First-principles data

At the LDA level, CuH₂K(110) (space group C2/m) (slab thickness = 4.2 Å) (remark: doubtful: it includes the strain energy of another functional's geometry) shows a surface energy of 0.65 J/m².
According to r2SCAN+SOC, W substituting for Zr in Zr2InN (space group P63/mmc) (1 in 16) has a density of states within about 0.4 eV of the Fermi level of 0.402 states/eV per atom.
According to r2SCAN+D3(BJ)+SOC, InIr₂Nb₂(100) (space group P4/mbm) (slab thickness = 3.8 Å) (remark: doubtful: it includes the strain energy of another functional's geometry) has a surface energy of 2.45 J/m².
According to HSE06, AgRu₅Y₆(001) (space group Immm) (slab thickness = 14.3 Å) has a work function of 3.56 eV.
According to DSH, a neutral O monovacancy (V_O) (site 9 of 10) in B₄CuLi₆O₁₀ (space group P1) (42 atoms/cell) has a theoretical gap between filled and empty levels of 2.532 eV, a net spin moment of the cell of 0.000 μB and a largest spin moment on one atom of 0.699 μB.
According to HSE06, Co₄Ge₆Zr (space group I4̄2m) has a density of states within about 0.4 eV of the Fermi level of 0.402 states/eV per atom.
According to rev-vdW-DF2, the (001) surface of Au5Ag2 (space group C2/c) (7.5 Å film) (remark: doubtful: it includes the strain energy of another functional's geometry) has a surface energy of 1.27 J/m².
At the r2SCAN level, a Fe-for-Ru substitution (Fe_Ru) (site 1 of 4) in Al₈CoRu₇ (space group Cmmm) (on 1 of 14 sublattice sites) (remark: doubtful) shows a density of states within about 0.4 eV of the Fermi level of 0.597 states/eV per atom, a spin polarisation near the Fermi level of 0.54 %, a net spin moment of the cell of 2.75 μB and a largest spin moment on one atom of 2.970 μB.
When In0.8Ga0.2As (alloy, F-43m) is measured, the highest zone-centre phonon is 250 cm⁻¹ (far-infrared reflectivity). According to PBEsol, In4GaAs5 (space group I-4) (remark: without LO-TO splitting) has a highest zone-center phonon frequency of 241 cm⁻¹.
According to LDA, a neutral Br monovacancy (V_Br) (12-fold site) in layered antiperovskite Br₃Li₇O₂ (24 atoms per supercell, pure elements as reference) (remark: doubtful: it includes the strain energy of another functional's geometry) has a formation energy of 4.51 eV.
At the MACE-MPA-0 (machine-learned potential) level, a Pb-for-Sn substitution (Pb_Sn) in romarchite (OSn) (on 1 of 16 sublattice sites) (remark: doubtful: it includes the strain energy of another functional's geometry) shows a substitution energy of 0.04 eV.
At the PBEsol level, AuBa₂P(112̄0) (space group R3̄m) (slab thickness = 4.6 Å) shows a surface energy of 0.52 J/m².
According to HSE12s, AlPd₅Zn₄(110) (space group P4/mmm) (slab thickness = 8.8 Å) (remark: doubtful) has a density of states within about 0.2 eV of the Fermi level of 0.242 states/eV per atom.
According to r2SCAN+SOC, Ag₄As₂Ba (space group P4₂/mnm) has a density of states within about 0.4 eV of the Fermi level of 0.194 states/eV per atom.
At the r2SCAN level, a neutral Ag self-interstitial (Agᵢ) in Ag₄Cu₃ (space group R3m) (28-site supercell, μ_Ag at the Ag-rich limit) shows a formation energy of 1.80 eV.
According to PBEsol, the (110) surface of CuZnBi (space group F-43m) (10.9 Å film) has a surface energy of 0.65 J/m².
At the vdW-DF2 level, the (10-10) surface of Cs2SnCl6 (space group P-3m1) (18.7 Å film) (remark: doubtful: it includes the strain energy of another functional's geometry) shows a surface energy of 0.19 J/m².
At the r2SCAN+rVV10 level, ZrFeCo2 (space group C2/m) shows a density of states within about 0.4 eV of the Fermi level of 0.864 states/eV per atom, a spin polarisation near the Fermi level of -38.70 % and a largest spin moment on one atom of 2.785 μB.
According to PBEsol, CN₂NbTi₂ (space group I4mm) has a volume of 9.9 Å³ per atom.
According to HSE06, a neutral Se vacancy (site 1 of 4) in TaW2MoSe8 (space group P-6m2) (36-atom cell) has a density of states within about 0.4 eV of the Fermi level of 0.179 states/eV per atom.
At the HSE06 level, a neutral Se monovacancy (V_Se) in SeSnTeZn (space group Cm) (36 atoms per supercell, pure elements as reference) (remark: doubtful: it includes the strain energy of another functional's geometry) shows a formation energy of 1.88 eV.
According to r2SCAN+SOC, Mg₃Pt₂Zr(110) (space group Pmc2₁) (slab thickness = 3.7 Å) has a work function of 3.85 eV.
At the PBEsol level, AlCuGa₄ (space group I4/mcm) shows a density of states within about 0.4 eV of the Fermi level of 0.312 states/eV per atom.
According to PBEsol, a Nb-for-Ir substitution (Nb_Ir) in IrN₂ (space group P2₁/c) (dopant: Nb, 12.5%) has a theoretical gap between filled and empty levels of 0.172 eV.
At the PBEsol level, a neutral Cd-on-Eu antisite defect (Cd_Eu) in Cd₂EuSb₂ (space group P3̄m1) (30 atoms per supercell, pure elements as reference) shows a formation energy of 2.76 eV.
At the PBEsol level, a neutral Sc vacancy (8-fold site) in Sc4IrCu2Zn (space group R-3m) (32-atom cell, from the pure elements) shows a formation energy of 2.76 eV.
At the r2SCAN+SOC level, CNbRuZr(112̄0) (space group P6̄m2) (slab thickness = 4.7 Å) (remark: doubtful: it includes the strain energy of another functional's geometry) shows a surface energy of 2.36 J/m².
According to PET-OMat-S (machine-learned potential), Co₅Mn₄Ni (space group P4/mmm) has an elastic constant C44 of 116.9 GPa and a Poisson's ratio (Hill average) of 0.297.
According to r2SCAN, As₃Cd₂PSn₂ (space group C2) has a shear modulus (Hill average) of 27.24 GPa, a Young's modulus (Hill average) of 70.64 GPa, a Poisson's ratio (Hill average) of 0.297, a longitudinal speed of sound in a polycrystal of 4.179 km/s, a transverse speed of sound in a polycrystal of 2.247 km/s and an elastic Debye temperature of 247.1 K.
At the HSE06 level, a W-for-vanadium substitution (W_V) in CoV₃ (space group Pm3̄n) (on 1 of 24 sublattice sites) shows a density of states within about 0.4 eV of the Fermi level of 0.613 states/eV per atom.
According to HSE12s, NaRhS₂(101̄0) (space group P3̄m1) (slab thickness = 9.3 Å) has a theoretical band gap of 1.32 eV.
At the LDA level, a neutral Se monovacancy (V_Se) in Cd₆SSe₂Te₃ (space group C222) (24 atoms per supercell, pure elements as reference) (remark: doubtful: it includes the strain energy of another functional's geometry) shows a formation energy of 3.02 eV.